With HSE06, we obtain for AuTeSe (space group P2/c) a calculated band gap in the presence of spin-orbit coupling of 0.00 eV. Calculations on BaAuAl2Si (space group I4mm) with r2SCAN yield a calculated band gap in the presence of spin-orbit coupling of 0.00 eV. With r2SCAN, we obtain for intermetallic Au3In2Sn2 (space group C2/m) a calculated band gap in the presence of spin-orbit coupling of 0.00 eV. Calculations on intermetallic Fe3Rh2Ir3 (space group Pmmm) with r2SCAN yield a calculated band gap in the presence of spin-orbit coupling of 0.00 eV. Calculations on intermetallic Mn2Pt8Zn (space group C2/m) with r2SCAN yield a calculated band gap in the presence of spin-orbit coupling of 0.00 eV. With r²SCAN+rVV10, we obtain for Tl2U2SnSe6 (thallium uranium tin selenide) (space group C2/m) a calculated band gap in the presence of spin-orbit coupling of 0.09 eV. With r2SCAN, we obtain for intermetallic SrIrSn2 (space group Cmcm) a calculated band gap in the presence of spin-orbit coupling of 0.00 eV. With r2SCAN, we obtain for Pt2AgAu9 (space group P4/mmm) a calculated band gap in the presence of spin-orbit coupling of 0.00 eV. With HSE06, we obtain for Rb2MgTlSb2 (rubidium magnesium thallium antimonide) (space group Ibam) a calculated band gap in the presence of spin-orbit coupling of 0.00 eV. With r2SCAN, we obtain for Ca2NiIrN2 (calcium nickel iridium nitride) (space group Pmmm) a calculated band gap in the presence of spin-orbit coupling of 0.00 eV. Calculations on Ta2S8At (space group I422) with r²SCAN+rVV10 yield a calculated band gap in the presence of spin-orbit coupling of 0.00 eV. With r2SCAN, we obtain for PtGaO2 (platinum gallium oxide) (space group R-3m) a calculated band gap in the presence of spin-orbit coupling of 0.00 eV. In experiments on Bi2K (Fd-3m), the band gap is 0 eV (a metal, no gap). Calculations on C15 Bi2K with r²SCAN+rVV10 yield a calculated band gap in the presence of spin-orbit coupling of 0.00 eV. With r²SCAN+U+rVV10, we obtain for Rb3Cr2SnBr9 (rubidium chromium tin bromide) (space group P-3m1) a calculated band gap in the presence of spin-orbit coupling of 0.00 eV. Calculations on Ba6SbS2Cl3 (space group C2/m) with HSE06 yield a calculated band gap in the presence of spin-orbit coupling of 0.00 eV. With r2SCAN, we obtain for Yb2Au2Pb (space group P4/mbm) a calculated band gap in the presence of spin-orbit coupling of 0.00 eV.